Computed values

compound, space group, functional, remark, E_form [eV/atom], experiment
Cd₃In₃Bi₃SeS₂, #8, GGA-PBEsol, -, -0.20, -
Nb₂Ti₂GeSi, #99, MACE-MPA-0 (machine-learned potential), -, -0.57, -
Nb3TiCN2, Imm2, HSE, -, -1.04, -
AlB2-type NbB₂, #191, mBEEF, -, -0.69, "formation enthalpy = -251 kJ/mol, or -0.8673 eV/atom"
cesium bismuth sulfide (CsBiS₂), #160, GGA-PBEsol, -, -0.81, -
TaTiSiC₃, #156, MACE-MPA-0 (machine-learned potential), -, -0.10, -
Ca-Co-Sn compound CaCoSn, #129, DFT-LDA, -, -0.40, -
Ag₄Zr₂Se₃S₃, #8, HSE, -, -0.88, -
In2SiGeO7, P21, optB88-vdW, doubtful: it includes the strain energy of another functional's geometry, -2.13, -
Mg2La3ScZr2O2, Fmmm, GGA-PBEsol, -, -1.13, -
LiIrO2, P-3m1, DFT-LDA, -, -1.21, -
Pt-Cu-Al compound PtCu₂Al, #216, HSE, -, -0.55, -
Mg-Sc-Pt-Rh compound MgScPtRh, #216, r²SCAN, -, -1.02, -
CdMnSn, P4/nmm, rVV10, not the ground state, 0.17, -
W2Mo4RuIr, Pmmm, PET-OMAD-S (machine-learned potential), -, -0.02, -
lithium lead fluoride (Li₂PbF₆), #162, DFT-LDA, -, -2.62, -
Ga2Al2Te5Se, Cm, PET-OMat-S+D3(BJ) (machine-learned potential), -, -0.37, -
P₂S₃, #62, PET-OMat-S+D3(BJ) (machine-learned potential), -, -0.14, P2S3 (phase not stated): formation enthalpy = -19.2 kcal/mol (relative to white phosphorus)
Ga6PAs4Sb, Pmm2, DFT-LDA, doubtful: it includes the strain energy of another functional's geometry, -0.28, -
cadmium copper vanadium oxide (CdCuVO₄), #8, r2SCAN+D3(BJ), doubtful: it includes the strain energy of another functional's geometry, -1.61, -
rubidium potassium thallium bromide (RbK₂TlBr₄), #10, GGA-PBEsol, -, -1.61, -
Ba-Pd-Ag-Zn compound BaPdAgZn, #160, WC, -, -0.39, -
AgZnSbO₄, #82, RPA@r2SCAN, -, -1.11, -
TaMoGe₂Si₂, #38, DFT-LDA, -, -0.35, -
HfTiWC2, R3m, GGA-PBEsol, -, -0.66, -
Ba₂CrTaSO₅, #107, LAK, not the ground state; doubtful: it includes the strain energy of another functional's geometry, -2.78, -
tantalum hafnium vanadium nitride (TaHfV₂N₄), #25, optPBE-vdW, -, -1.28, -
Cu-In-Pd compound CuInPd, #11, HSE, doubtful: it includes the strain energy of another functional's geometry, -0.44, -
Al₆PSb₅, #25, GGA-PBEsol, -, -0.17, -
YSc₃As₃S, #38, DFT-LDA, doubtful: it includes the strain energy of another functional's geometry, -1.73, -
Mo-Ru-Ni compound Mo₂RuNi, #123, PET-OMat-S (machine-learned potential), -, -0.01, -
Zn₂GeSiSb₄, #121, TM, doubtful: it includes the strain energy of another functional's geometry, 0.12, -